Simulation summary

Compound & Symmetry & System & Theory & Cell volume per atom [Å³ per atom] & experiment \\
\hline
La4PSe3 & I4/mmm & (001)-plane biaxial strain: +0.75% & PET-MAD-S 1.6 (machine-learned potential) & 28.5 & - \\
Zr2W2N3 & C2/m & +0.8% uniaxial strain parallel to [100] & PET-OMat-S (machine-learned potential) & 12.6 & - \\
nitronium nitrate (N2O5) & P63/mmc & at 1 GPa & r²SCAN+D4 & 11.0 & N2O5 (P63/mmc) at ambient pressure: volume 11.89 Å³/atom (diffraction) \\
perovskite cesium calcium hydride & Pm-3m & - & PBEsol & 18.7 & - \\